KLaF4 [I41/amd] was studied in DFT-r2SCAN, where its net spin moment equals 0.00 Bohr magnetons per atom.
Experimentally, NaWO3 (Pm-3m) has a volume of 11.41 Å³/atom (diffraction). NaWO3 [Pnma] was studied in DFT-r2SCAN, where its atomic volume equals 11.5 Å3/atom.
Within HSEsol, Sm3BiO6 [Ia-3] (remark: 4f moments left out) is found to have a net spin moment of 0.00 Bohr magnetons per atom.
HfZnSi [I4/mmm] was studied in DFT (LDA), where its heat of formation equals -0.54 eV per atom.
ZrTaGa4 [I-4m2] was studied in DFT-r2SCAN, where its atomic volume equals 16.8 Å3/atom.
SnGeSi2As4 [C2/m] was studied in r²SCAN+rVV10, where its D_calc equals 4.63 g/cc, its energy relative to the most stable decomposition products equals 67 meV/atom and its cohesive energy (E_coh) equals 3.70 eV per atom.
Within DFT-r2SCAN, Sc2Ir3Al9 [C2/c] is found to have a D_calc of 6.79 g/cc, an energy relative to the most stable decomposition products of -69 meV/atom, a cohesive energy (E_coh) of 5.31 eV per atom and a density of states at the Fermi energy of 0.33 per eV per atom.
Fe2PN3(001) surface [Cmc21] was studied in DFT-r2SCAN (remark: may be polar), where its E_surf equals 0.85 J m⁻².
Mg5SeS4 [R-3m] was studied in r²SCAN+rVV10, where its D_calc equals 3.02 g/cc, its energy relative to the most stable decomposition products equals 37 meV/atom and its cohesive energy (E_coh) equals 4.03 eV per atom.
Cs7Sr4Ta6O20 [I4/mmm] was studied in r²SCAN+rVV10, where its theoretical bandgap equals 0.00 eV.
Within DFT-r2SCAN, La2AlGeO6 [C2/m] is found to have a heat of formation of -2.95 eV per atom.
YZr3N5(010) surface [Cm] was studied in DFT-r2SCAN, where its E_surf equals 2.23 J m⁻².
CsCuThSe3 [Cmcm] was studied in DFT-r2SCAN, where its D_calc equals 5.93 g/cc, its energy relative to the most stable decomposition products equals -93 meV/atom and its cohesive energy (E_coh) equals 4.59 eV per atom.
Ni12Pd4B [Cmcm] was studied in DFT-r2SCAN (remark: the magnetic order is undecided), where its maximum atomic magnetic moment μ_max equals 0.93 μB, its saturation magnetisation μ_0M_s equals 0.00 T, its magnitude of the spin polarization at the Fermi level equals 0.00 % and its lowest energy among non-FM spin configurations, referenced to FM equals -1 meV per magnetic atom.
Within DFT-r2SCAN, Na4Hf3Ti9N16 [Pm] is found to have a heat of formation of -1.63 eV per atom.
MgZrInB3 [R-3m] was studied in DFT-r2SCAN, where its atomic volume equals 13.2 Å3/atom.
Within OFR2, CrCo3 [P63/mmc] is found to have a theoretical bandgap of 0.00 eV.
K4Ta3NbO12 [Amm2] was studied in DFT-r2SCAN, where its net spin moment equals 0.00 Bohr magnetons per atom.
Within r²SCAN+rVV10, Ba2Ga [Pnma] (remark: the magnetic order is undecided) is found to have a maximum atomic magnetic moment μ_max of 0.16 μB, a saturation magnetisation μ_0M_s of 0.05 T, a magnitude of the spin polarization at the Fermi level of 8 % and a lowest energy among non-FM spin configurations, referenced to FM of 3 meV per magnetic atom.
Within DFT-r2SCAN, Ac2Te3O12(111) surface [C2/c] is found to have an E_surf of 0.83 J m⁻².
Va_Zn⁰ in Zn5Al4S11 [P1] was studied in DFT-r2SCAN, where its total magnetic moment change ΔM upon vacancy formation equals 0.00 μB.
Within the study of doping limits (r²SCAN, against HSE06's band edges), alpha-NbO2 [I41/a] is found to have a p-type doping limit relative to the valence band maximum of 0.39 eV and a depth of the n-type pinning level below the bottom of the conduction band of -0.23 eV.
Within r²SCAN+rVV10, Pm2Cd3F12 [P-3] (remark: 4f moments left out) is found to have a net spin moment of 0.00 Bohr magnetons per atom.
Within DFT-r2SCAN, W7Re2B4C7 [Pmm2] is found to have a modulus of rigidity (G) of 306 GPa and a tensile modulus of 727 GPa.
Within DFT-r2SCAN, TaAg6Al2 [P4/nmm] is found to have a D_calc of 9.64 g/cc, an energy relative to the most stable decomposition products of 62 meV/atom, a cohesive energy (E_coh) of 3.64 eV per atom and a density of states at the Fermi energy of 0.31 per eV per atom.
CaThGe3O9 [R-3] was studied in DFT-r2SCAN, where its modulus of rigidity (G) equals 78 GPa and its tensile modulus equals 205 GPa.
Nb16CuGe4C8Se8 [R3m] was studied in DFT-r2SCAN, where its B0 equals 100 GPa.
Within HSEsol, Mg8Cd8Sn16P31N [P1] is found to have a net spin moment of 0.00 Bohr magnetons per atom.
Within DFT-HSE06, SnGe2Si [Pna21] is found to have a theoretical direct band gap of 0.92 eV and a theoretical energy gap including spin-orbit interaction of 0.81 eV.
The (151) surface of ScPd5Au4 [Cmmm] was studied in DFT-r2SCAN, where its E_surf equals 1.26 J m⁻².
Experimentally, GdSI (hexagonal, P-6) has a density of 4.98 g/cm³ (X-ray density). Within r²SCAN+rVV10, GdSI [Pmmn] is found to have a D_calc of 5.02 g/cc, an energy relative to the most stable decomposition products of 14 meV/atom and a cohesive energy (E_coh) of 4.97 eV per atom.
Within DFT-r2SCAN, Y3NbO7 [R-3m] is found to have a heat of formation of -3.50 eV per atom.